Simulation summary

MnFe4Pt5 (#10); PBEsol (remark: not the ground state); ρ 15.34 g/cm³; avg. NN distance rNN 2.644 Å; lattice parameter along the a axis 6.549 Å; length of lattice vector b 2.712 Å; c-axis lattice parameter 7.890 Å; angle between the a and c axes of the conventional cell 104.5 °
Li9Sn4 (#194); PBE; ρ 3.571 g/cm³; avg. NN distance rNN 2.811 Å; lattice parameter along the a axis 4.745 Å; c-axis lattice parameter 25.63 Å; Sn-site bond distance averaged over the first neighbor shell 3.040 Å
BiI (#194); r2SCAN+D3(BJ); ρ 6.016 g/cm³; avg. NN distance rNN 3.170 Å; lattice parameter along the a axis 5.811 Å; c-axis lattice parameter 6.341 Å; d_min(Bi–any atom) 3.170 Å
TiTa (#65); PBEsol; ρ 11.15 g/cm³; avg. NN distance rNN 2.807 Å; lattice parameter along the a axis 3.229 Å; length of lattice vector b 4.593 Å; c-axis lattice parameter 4.593 Å; avg. NN distance at the Ti site (8 neighbors) 2.807 Å
LaCu2Si2 (#139); PBEsol; ρ 6.446 g/cm³; avg. NN distance rNN 2.553 Å; lattice parameter along the a axis 4.104 Å; c-axis lattice parameter 9.854 Å; avg. NN distance at the La site (16 neighbors) 3.175 Å; vs measured: a = 4.152, c = 9.932 Å (ThCr2Si2 type, powder, 300 K, X-ray diffraction)
HfZrSnS6 (P3m1); PBE+D3(BJ); ρ 4.880 g/cm³; avg. NN distance rNN 2.557 Å; lattice parameter along the a axis 3.633 Å; c-axis lattice parameter 17.29 Å; avg. NN distance at the S site (3 neighbors) 2.557 Å
MnPd2Ni (#25); PBEsol; ρ 10.23 g/cm³; avg. NN distance rNN 2.573 Å; lattice parameter along the a axis 2.724 Å; length of lattice vector b 3.584 Å; c-axis lattice parameter 5.426 Å; avg. NN distance at the Mn site (12 neighbors) 2.642 Å
SbSI (#11); PBE+D3(BJ); ρ 4.909 g/cm³; avg. NN distance rNN 2.723 Å; lattice parameter along the a axis 9.298 Å; length of lattice vector b 4.050 Å; c-axis lattice parameter 10.09 Å; angle between the a and c axes of the conventional cell 90.69 °; vs measured: SbSI (Pnma): density = 5.33 g/cm³ (308 K, X-ray)
BaO (#129); r2SCAN+D3(BJ); ρ 6.388 g/cm³; avg. NN distance rNN 2.579 Å; avg. NN distance at the Ba site (4 neighbors) 2.579 Å; vs measured: BaO (halite, Fm-3m): density = 6.09 g/cm³ (calculated from molar volume)
Cu2ZnSiO4 (P-3m1); PBEsol; ρ 5.545 g/cm³; avg. NN distance rNN 1.851 Å; lattice parameter along the a axis 2.909 Å; c-axis lattice parameter 11.63 Å; avg. NN distance at the Si site (6 neighbors) 1.898 Å
KScZr2O6 (#25); r2SCAN; ρ 4.183 g/cm³; avg. NN distance rNN 2.079 Å; lattice parameter along the a axis 3.618 Å; length of lattice vector b 7.947 Å; c-axis lattice parameter 5.005 Å; avg. NN distance at the Zr site (5 neighbors) 2.031 Å
CrGeTe3 (#148); rev-vdW-DF2; ρ 6.053 g/cm³; avg. NN distance rNN 2.610 Å; lattice parameter along the a axis 6.889 Å; c-axis lattice parameter 20.32 Å; avg. NN distance at the Ge site (4 neighbors) 2.572 Å; vs measured: density = 6.091 g/cm³ (trigonal, 293 K, calculated from X-ray cell), a = 6.827, c = 20.562 Å (trigonal R-3 layered, single crystal, hexagonal setting, literature diffraction)
3C-SiC (F-43m), +1% biaxial strain in the (001) plane; PBE; ρ 3.129 g/cm³; avg. NN distance rNN 1.905 Å; minimum first-shell coordination distance d_min of C 1.905 Å; longest C bond length in the first coordination shell 1.905 Å; strain component in the direction normal to (001) -0.669 %; vs measured: unstrained SiC (3C, F-43m): density = 3.22 g/cm³ (300 K)
Sc2O3 (P6/mmm); PBE; ρ 3.048 g/cm³; avg. NN distance rNN 2.134 Å; lattice parameter along the a axis 5.544 Å; c-axis lattice parameter 2.822 Å; avg. NN distance at the Sc site (6 neighbors) 2.134 Å; vs measured: Sc2O3 (cubic, Ia-3): density = 3.864 g/cm³ (298 K)
face-centered cubic Mo; PBEsol; ρ 10.27 g/cm³; avg. NN distance rNN 2.800 Å; lattice parameter along the a axis 3.960 Å; avg. NN distance at the Mo site (12 neighbors) 2.800 Å; vs measured: Mo (Im-3m): density = 10.22 g/cm³ (at STP)
CdZnS2 (R3m); PBEsol; ρ 4.573 g/cm³; avg. NN distance rNN 2.373 Å; lattice parameter along the a axis 3.944 Å; c-axis lattice parameter 19.57 Å; avg. NN distance at the S site (4 neighbors) 2.429 Å